Crystal  Symmetry  System  Method  Remark  Result  experiment
In3Al2P5  Cm  -  HSEsol  -  theoretical minimum direct band gap 2.187 eV; directionally averaged hole effective mass (harmonic mean) 0.284 mₑ  In3Al2P5 (alloy, P63mc): band gap = 2.23 eV (nanostructure, 300 K, photoluminescence)
tetragonal indium(III) phosphide(001) surface  P42/mnm  slab thickness = 14.6 Å  HSE06 hybrid DFT  -  theoretical minimum direct band gap 1.469 eV  bulk InP (F-43m): band gap = 1.34 eV (298 K)
monoclinic lead metastannate(100) surface  C2/m  slab thickness = 18.8 Å  HSE06 hybrid DFT  -  theoretical minimum direct band gap 3.164 eV  bulk PbSnO3 (Fd-3m): band gap = 2.8 eV (powder, UV-vis diffuse reflectance)
zinc-blende CdSe  F-43m  -  PBE0@PBE  -  theoretical minimum direct band gap 2.072 eV  band gap = 1.7 eV (sphalerite, 300 K, direct)
monoclinic Rb2CaBr4(110) surface  C2/m  slab thickness = 8.2 Å  HSE06 hybrid DFT  -  theoretical minimum direct band gap 5.282 eV  -
triclinic RbSb2Se4(001) surface  P-1  slab thickness = 9.3 Å  PBEsol+D3  -  theoretical minimum direct band gap 1.714 eV  -
orthorhombic ordered Si1.5Ge0.5C(100) surface  Pmn21  slab thickness = 9.3 Å  r2SCAN meta-GGA  -  theoretical minimum direct band gap 0.604 eV  -
pyrite-type zinc peroxide  -  -  HSE06 hybrid DFT  -  theoretical minimum direct band gap 4.583 eV  -
chalcopyrite copper gallium selenide(110) surface  -  slab thickness = 7.9 Å  LDA+U  -  theoretical minimum direct band gap 1.385 eV  bulk CuGaSe2 (I-42d): band gap = 1.68 eV (bulk)
CaRuO3  R-3c  (11-20) surface, 5.5 Å film  HSE06 hybrid DFT  doubtful: the run may have ended in a false, metastable or unconverged electronic or spin state  theoretical minimum direct band gap 1.523 eV; largest on-site spin moment 0.035 μB  -
Rb2HOCl  P21/m  (100) surface, 12.5 Å film  sX-LDA  -  theoretical minimum direct band gap 4.493 eV  -
monoclinic ZrTeS4  C2/m  two-dimensional crystal, 1L  HSE06+D3  -  theoretical minimum direct band gap 1.798 eV  -
tetragonal ordered Mg0.2Cd0.8S0.6Te0.4  I-4m2  -  AM05  -  theoretical minimum direct band gap 1.028 eV  -
magnesium telluride  -  (010)-oriented film, ~14 Å thick, outermost Te replaced by Se  DFT-LDA  -  theoretical minimum direct band gap 1.883 eV  -
monoclinic Rb2MgZn2Se4(010) surface  C2/m  slab thickness = 4.0 Å  HISS  -  theoretical minimum direct band gap 3.285 eV  -
rhombohedral zinc germanium nitride  R3m  -  HSE06 hybrid DFT  -  theoretical minimum direct band gap 0.528 eV  ZnGeN2 (orthorhombic, Pna21): band gap = 3.3 eV